Calculations on marcasite-type RuP2 (uniaxial strain ε = +2% along [100]) with TPSS yield a computed energy band gap of 0.38 eV. Experiment gives unstrained RuP2 (Pnnm) an optical gap of 0.8 eV (single crystal, 298 K, contains 0.85 wt% Sn from flux, optical absorption edge). Calculations on BaSrHfTiO6 [Pmmm] (uniaxial strain ε = +0.75% along [001]) with DFT-PBE yield a computed energy band gap of 2.33 eV. With DFT-PBE, we obtain for TiTaO4 [P-4m2] a computed energy band gap of 0.00 eV. With WC, we obtain for NbAs [Fm-3m] a computed energy band gap of 0.00 eV. As measured, NbAs (I41md) has a band gap of 0 eV (a metal, no gap). With HSE06@PBE, we obtain for CuAu-ordered AlInAs2 [P-4m2] (+2.4% biaxial strain in the (001) plane, other dimensions held) a computed energy band gap of 1.09 eV. With MS2, we obtain for Ta3Nb3C2N [P3] a computed energy band gap of 0.00 eV. With HSE06@PBE, we obtain for Li2TaNbO6 [Cm] a computed energy band gap of 4.70 eV. With DFT-PBE, we obtain for VPtSSe3 [Pm] a computed energy band gap of 0.00 eV. Calculations on VNbCO [R3m] with DFT-r2SCAN yield a computed energy band gap of 0.00 eV. Calculations on In2YAlN4 [Pm] with GW (G0W0 from PBE) yield a computed energy band gap of 1.00 eV. With DFT-HSE06, we obtain for layered hexagonal MgMoN2 a computed energy band gap of 1.57 eV. With WC, we obtain for BaSrHf2O6 [P4/mmm] a computed energy band gap of 3.65 eV. Calculations on HgS [Cmcm] with DFT (LDA) yield a computed energy band gap of 0.00 eV. In the lab, HgS (hexagonal, P3121) shows a band gap of 2.0 eV (300 K). Calculations on hexagonal ZnS (biaxially strained by +2.4% in the (0001) plane) with GW (G0W0 from PBE) yield a computed energy band gap of 3.00 eV. As measured, unstrained ZnS (2H, P63mc) has a band gap of 3.91 eV (2 K, gap at Gamma). Calculations on SnC [P63/mmc] with DFT (LDA) (remark: doubtful: the gap is so narrow that the bands may be crossed or inverted) yield a computed energy band gap of 0.08 eV. With DFT-r2SCAN, we obtain for ThPt2Ge2 [P4/nmm] a computed energy band gap of 0.00 eV. With revTPSS, we obtain for polar orthorhombic ZrO2 (uniaxial strain ε = +3% along [010]) a computed energy band gap of 3.80 eV. Measurements on unstrained ZrO2 (P21/c) find a band gap of 5.5 eV. With PW91, we obtain for InGaAlSb3 [P3m1] a computed energy band gap of 0.00 eV. With rSCAN, we obtain for a two-dimensional (2D) nanosheet of MgPbO2 (under an in-plane biaxial strain of +1.5%) a computed energy band gap of 3.09 eV. With vdW-DF-C09, we obtain for C15 ScAl2 [Fd-3m] a computed energy band gap of 0.00 eV. In the lab, it shows a band gap of 0 eV (C15 (Cu2Mg type), a metal, no gap). Calculations on Lu2GaAlO6 [Cm] with vdW-DF-cx yield a computed energy band gap of 3.12 eV. With PBE+D3(BJ), we obtain for NbSnS4 [P2/m] (on the lattice of VSnS4) a computed energy band gap of 0.00 eV. With HSEsol, we obtain for Cd2TiSnO6 [R3] (biaxially strained by +1.6% in the (0001) plane) a computed energy band gap of 3.51 eV. With HSE06@PBE, we obtain for InGa4AlN6 [Cm] a computed energy band gap of 2.64 eV.